According to r2SCAN, the (110) surface of Ti3Co2NiSi3 in Amm2 (3.5 Å film) (remark: doubtful: it includes the strain energy of another functional's geometry) has a surface energy of 2.5 J/m2. According to MACE-MPA-0 (machine-learned potential), CoCu3 in Cmcm has a bulk modulus of 137 GPa. At the PBE level, Ag2Li7N3 in R-3m, rhombohedral shows an energy of formation of -0.3 eV/atom. According to CHGNet 0.3.0 (machine-learned potential), NiCu3 in Pm-3m, cubic has a volume of 11 Å³/atom. At the PBEsol level, L12 MnNi3 in Pm-3m shows a volume of 11 Å³/atom. In experiments on it, the volume is 11.60 Å³/atom (diffraction). At the SevenNet-0+D3(BJ) (machine-learned potential) level, a neutral Cd vacancy in CaCdSi2O6 in C2/c (40-atom cell, from the pure elements) shows a defect formation energy of 4.9 eV. According to PBE, Cd2AsCl in P3m1, trigonal has a bulk modulus of 25 GPa. According to vdW-DF2, ScAlN2 in C2/m has a theoretical band gap of 1.0 eV. At the PBE+D3 level, alpha-cristobalite SiO2(001) surface (8.6-Å-thick slab) shows an electron affinity of 4.1 eV. In the lab, SiO2 (phase not stated) shows an electron affinity of 0.9 eV. According to PBEsol, neutral interstitial Ti in ordered Zr0.5Ti0.5O2 in Pmc21, orthorhombic (24-atom supercell) has a theoretical widest gap near the Fermi level of 2.874 eV and a theoretical gap between filled and empty levels of 0.022 eV. Measurements on undoped Zr0.5Ti0.5O2 (alloy, Pbcn) find a band gap of 3.65 eV (diffuse reflectance at room temperature). According to PBEsol+D3(BJ), a 2D form of Bi2Sb4Se6Te3 in C2/m, monoclinic (thickness 1 layer) has a hole mass (harmonic mean over directions) of 1.486 m_e. At the GFN1-xTB (tight binding) level, InAs shows a highest zone-centre vibration of the computed cell of 226.5 cm⁻¹. At the rev-vdW-DF2 level, α-SnSe in Pnma, orthorhombic shows a lattice constant a of 11.70 Å, a lattice constant b of 4.194 Å, a lattice constant c of 4.476 Å, a density of 5.978 g/cm³, a mean distance to the nearest neighbour of 2.779 Å and a mean spacing of the layers of 5.850 Å. Experiment gives it a = 11.53 Å (low-temperature orthorhombic, Pnma setting, powder XRD, on the paper's own axes) and a density of 6.18 g/cm³ (orthorhombic). At the PBEsol level, ordered Hf0.75Zr0.25N in Pm-3m, cubic shows a volume of 11 Å³/atom. At the HSE06@PBE level, a sheet of As2S3 in P-1 (1 layer) shows an ionization energy of 6.2 eV. At the PBEsol level, a neutral Cd-site vacancy in inverse spinel In2CdO4 in Imma, orthorhombic (28-atom simulation cell, with respect to the elemental phases) shows a defect formation energy of 5.1 eV. At the HSE06 level, Te-site Sb (site 3 of 3) in ordered MoS0.5Te1.5 in P3m1, trigonal (doped with 16.7% antimony) (remark: doubtful: the moment doesn't fit the electron count, so bands are partly filled on this k-mesh) shows a theoretical gap between filled and empty levels of 0.000 eV, a net spin moment of the cell of 0.516 μB and a largest spin moment on one atom of 0.308 μB. According to SevenNet-0 (machine-learned potential), hexagonal GaInO3(10-10) surface (8.6-Å-thick slab) has a surface energy of 0.8 J/m2. According to LDA, a neutral Se-on-S antisite (next to 3 Cr) in MoCrS2Se2 in P3m1 (24-atom cell, from the pure elements) (remark: doubtful: it includes the strain energy of another functional's geometry) has a defect formation energy of 0.4 eV. At the PBEsol level, Bi2In2Ni3(001) surface in C2/m, monoclinic (5.1-Å-thick slab) shows a density of states within about 0.2 eV of the Fermi level of 0.755 states/eV per atom. According to PBE, ordered CoGe0.5Si0.5 in C2/m, monoclinic has a lattice constant a of 11.71 Å, a lattice constant b of 3.618 Å, a lattice constant c of 4.900 Å, a density of 7.087 g/cm³, a mean distance to the nearest neighbour of 2.344 Å and a β of the conventional cell of 99.11 °. According to rev-vdW-DF2, Fe6SSe5 in Pm has a lattice constant a of 6.506 Å, a lattice constant b of 3.638 Å, a lattice constant c of 9.040 Å, a density of 5.921 g/cm³, a mean distance to the nearest neighbour of 2.249 Å and a β of the conventional cell of 92.69 °. According to r²SCAN+rVV10, NiRuMo(001) surface in C2/m, monoclinic (12.0-Å-thick slab) has a density of states within about 0.2 eV of the Fermi level of 1.036 states/eV per atom. At the SevenNet-l3i5 (machine-learned potential) level, Ta2O5(010) surface in Cmmm, orthorhombic (6.5-Å-thick slab) shows a surface energy of 0.7 J/m2.